With DFT-HSE06, we obtain for Ba4BiAuGa6Se10S6 [Pm, no. 6] a calculated smallest direct band-gap energy Eg,dir of 0.85 eV. Calculations on Co2Ge3 [C2/c, no. 15] with DFT-r2SCAN (remark: the magnetic order is undecided) yield a site magnetic moment (max.) of 0.09 μ_B, a magnetisation μ0M of 0.02 T, an unsigned degree of spin polarisation at EF of 40 % and an energy of the lowest non-ferromagnetic order relative to the ferromagnetic state of 1 meV per magnetic atom. Calculations on MgFe2O4 [P2/c, no. 13] with DFT-r2SCAN yield a bulk modulus B of 183 GPa. Measurements on MgFe2O4 (alloy, Fd-3m) find a bulk modulus of 176.3 GPa (ultrasonics at 300 MPa). Calculations on the (114) surface of Mg8TiHg7 [P4/mmm, no. 123] with DFT-r2SCAN (remark: on (114), next to Ti) yield a DFT-r2SCAN reaction barrier for H2 dissociation from the adsorbed molecular precursor of 0.09 eV and an ETS(H2 dissociation, r²SCAN) of -0.31 eV. With DFT-r2SCAN, we obtain for TiTa2C2 [C2/c, no. 15] a cell volume per atom of 12.7 A^3/atom. With DFT-r2SCAN, we obtain for Lu7Pt16Cu8Be [Cm] a crystal density of 15.88 g cm⁻³, an energy above the lowest-energy combination of other phases of 53 meV per atom, an E_coh per atom of 5.72 eV/atom and a density of states at the Fermi level of 0.18 per eV per atom. With DFT-r2SCAN, we obtain for the (211) surface of LiPt4Sn7 [P-43m, no. 215] a surface formation energy of 0.85 J/m2. Calculations on Hf2Pt2AlSb [I-42d, no. 122] with DFT-r2SCAN yield a cell volume per atom of 20.4 A^3/atom.